Rh3Sn4 in R-3m was studied in HSE, where its calculated band gap equals 0.0 eV.
Within r²SCAN, Y6GaSb2(10-10) surface in P-62m (21.2 Å film) is found to have a calculated band gap of 0.0 eV.
BaIrGeO6 in P312 was studied in HSE (remark: not the ground state; doubtful), where its calculated band gap equals 1.1 eV.
Fe2GeSi(110) surface in P4/mmm (7.9 Å film) was studied in LDA, where its calculated band gap equals 0.0 eV.
The (100) surface of CaMgSb2 in Pmmn (8.7 Å film) was studied in HSE, where its calculated band gap equals 0.4 eV.
Within HSE, Li8SnGeO8 in Amm2 is found to have a calculated band gap of 5.0 eV.
TiGeTe6 in C2/m was studied in r²SCAN+D3(BJ), where its calculated band gap equals 0.4 eV.
Within GGA-PBEsol, the (100) surface of Al5P2Sb3 in I-4m2 (6.2 Å film) is found to have a calculated band gap of 0.0 eV.
Within HSE, SrSbO2Cl(010) surface in P2_1/m (12.5 Å film) is found to have a calculated band gap of 4.3 eV.
A sheet of Ge4SSe2Te in Pm (1 layer) was studied in GW (G0W0 from r²SCAN), where its calculated band gap equals 2.3 eV.
Within HSE, a (10-10) film of Ca3MnGa3Ge2 (about 12 Å thick (on the ordered crystal's own axes), with Sr for the outermost Ca) is found to have a calculated band gap of 0.0 eV.
Within r²SCAN, a (10-10) film of BaRh2In (about 12 Å thick (on the ordered crystal's own axes), with Ir for the outermost Rh) is found to have a calculated band gap of 0.0 eV.
Cu2Ga4S6IBr in P1 was studied in TASK, where its calculated band gap equals 1.7 eV.
Within HSE06+D3, a sheet of Ga2SnI6 in R3 (2 layers) is found to have a calculated band gap of 2.9 eV.
Within HISS, Cu2CdSiS2Se2(110) surface in Fmm2 (8.3 Å film) is found to have a calculated band gap of 1.5 eV.
Within HSE, the (100) surface of HfNb2VC4 in I4/mmm (8.9 Å film) is found to have a calculated band gap of 0.0 eV.
Zr2WSi2(100) surface in P4/mbm (13.3 Å film) was studied in r²SCAN, where its calculated band gap equals 0.0 eV.
Within GGA-PBEsol, Rb3Na2AuSb2 in R-3m is found to have a calculated band gap of 0.7 eV.
MgSe in I-43m was studied in HSE, where its calculated band gap equals 3.7 eV. Experimentally, MgSe (zinc blende, F-43m) has a band gap of 4.05 eV (300 K).
Within HSE, ScHfTi2Sb2(100) surface in I4mm (9.9 Å film) is found to have a calculated band gap of 0.0 eV.
Within r²SCAN, Ti4WCo3(110) surface in P4/mmm (8.5 Å film) is found to have a calculated band gap of 0.0 eV.
Within r²SCAN, triclinic copper tungstate(110) surface in P-1 (3.4 Å film) (remark: not the ground state) is found to have a calculated band gap of 1.3 eV. Experiment gives bulk CuWO4 (triclinic, wolframite-related, P-1) a band gap of 2.3 eV (300 K, optical absorption).
CaMn4Ge6(001) surface in I-42m (8.7 Å film) was studied in HSEsol, where its calculated band gap equals 0.0 eV.
Within HSE, LaRu2AlO6 in Pmn21 is found to have a calculated band gap of 0.0 eV.